Simulation summary

r2SCAN+U predicts that zinc oxide(21-30) has a specific surface energy of 1.17 J/m^2.

LDA gives Sn3NiHf5(11-22) [P63/mcm] (spin polarisation off) a work function of 4.20 eV.

r2SCAN+rVV10 gives HgBiAs [Aem2] an enthalpy of formation of 0.00 eV per atom.

r2SCAN, with HSE06's ε∞ gives GdNbO4 [I41/a] an ε_s of 18.0.

r2SCAN gives Ag2GeS3 [Cmc21] a volume per atom of 22.4 Å³ per atom. Experimentally, Ag2GeS3 (Cmc21) has a volume of 22.06 Å³/atom (diffraction).

r2SCAN0 predicts that Rb16Hg7ZnF32 [Pmmm] has a magnetic moment per atom of 0.00 Bohr magnetons per atom.

r2SCAN+rVV10 gives SnAu2Sc2 [P4/mbm] an elongation of the equilibrium morphology of 1, an ECS flatness of 1.02, a percentage of total facet area from the dominant form in the equilibrium morphology of 32 %, a Wulff-shape surface energy Σγ_hkl A_hkl/ΣA_hkl of 1.39 J/m^2, an energy of formation of a 5 nm nanocrystal of -0.596 eV per atom and a Wadell sphericity of the Wulff polyhedron of 0.96.

r2SCAN predicts that Rh23FeNb8 [P4/mmm] has an enthalpy of formation of -0.55 eV per atom.

the study of a defect (r2SCAN, against HSE06's band edges, with one trapped carrier's self-interaction removed) predicts that Be on Al's site in Ga3AlN4 [Pm] has a defect formation energy E_f (E_F at midgap, most favorable chemical potentials) of 1.29 eV.

r2SCAN gives V2CP MAX phase [P63/mmc] a volume per atom of 11.0 Å³ per atom.

r2SCAN+rVV10 gives HgN3 [P21/c] a lattice energy of 213.7 kJ/mol.

HSE06 predicts that Cu31Ba16TlO32 [C2/m] has a magnetic moment per atom of 0.00 Bohr magnetons per atom.

the study of doping limits (r2SCAN, against HSE06's band edges) predicts that Cu2GaAlTe4 [I-4] has an n-type Fermi-level pinning position below the conduction band edge of 0.76 eV and an E_pin(p-type) − E_VBM of -0.32 eV.

r2SCAN predicts that SnHf3(112) [I4/mmm] has a work function of 4.13 eV.

the study of adsorption in the RPA (on RPBE's orbitals and structures) predicts that the (001) surface of Pd2PbBi [Cm] has a RPA energy of atop CO relative to its most stable non-atop site of -0.20 eV and a random-phase approximation (RPA) energy of atop-bound H minus that at its lowest-energy alternative site of 0.19 eV.

r2SCAN+rVV10 predicts that CaNi3RhC [P6/mmm] has a density ρ of 7.35 g/cm^3, a decomposition energy (negative if stable) of 55 meV per atom, an atomisation energy per atom of 5.22 eV per atom and an electronic density of states at the Fermi level N(E_F) of 0.58 per eV per atom.

r2SCAN predicts that Bi3La4(211) [I-43d] has a r²SCAN adsorption energy E_ads of molecularly adsorbed H2 of -0.21 eV.

r2SCAN gives a V_Cu⁰ center in GaCu2S3 [Cc] (μ_Cu at the Cu-rich limit) an E_form of 1.62 eV.

r2SCAN predicts that ScTa4C5 [R-3m] has a magnetic moment per atom of 0.00 Bohr magnetons per atom.

r2SCAN predicts that PdAl2 [Fm-3m] has a volume per atom of 17.1 Å³ per atom.

r2SCAN predicts that Ag2Gd [I4/mmm] has a volume per atom of 21.8 Å³ per atom. Experimentally, it has a volume of 21.84 Å³/atom (diffraction).

r2SCAN gives Zr5HfN3 [Cmmm] a density ρ of 7.80 g/cm^3, a decomposition energy (negative if stable) of 2 meV per atom, an atomisation energy per atom of 6.84 eV per atom and an electronic density of states at the Fermi level N(E_F) of 0.42 per eV per atom.

HSE06 predicts that Be2MgS3 [Cc] has an enthalpy of formation of -1.26 eV per atom.

HSE06 gives MoV3O6 [R3] a magnetic moment per atom of 0.00 Bohr magnetons per atom.

r2SCAN gives TlLa3(111) [Pm-3m] an E_ads(H) from r2SCAN of -0.93 eV, a *NH2 adsorption energy ΔE from r2SCAN of -1.37 eV and a difference in adsorption energy (H minus NH2) at the r2SCAN level of 0.44 eV.

RPBE predicts that Ni2CuO4(100) [Fd-3m] has a RPBE-calculated hydrogen adsorption energy ΔE_H* of -1.03 eV.

r2SCAN predicts that Nb3As(221) [Pm-3n] has a work function of 3.70 eV.

r2SCAN predicts that Be4CdTe5(210) [I-4] has a specific surface energy of 0.37 J/m^2.

G0W0@r2SCAN gives barium orthotitanate [P21/c] a calculated QP gap at the G0W0 level of 6.45 eV.

r2SCAN gives a dilute solid solution of phosphorus in MAX-phase GaTi2C an E_sol(P_C) of -0.91 eV, an enthalpy of solution of P substituting for C at the solubility limit of 1.52 eV and a P_C defect relaxation volume ΔV_rel of 10.2 Å^3.

r2SCAN gives MgZn7O8 [Cm] an enthalpy of formation of -1.79 eV per atom.

r2SCAN+rVV10 predicts that Cu2BaSe3 [P21/m] has a magnetic moment per atom of 0.00 Bohr magnetons per atom.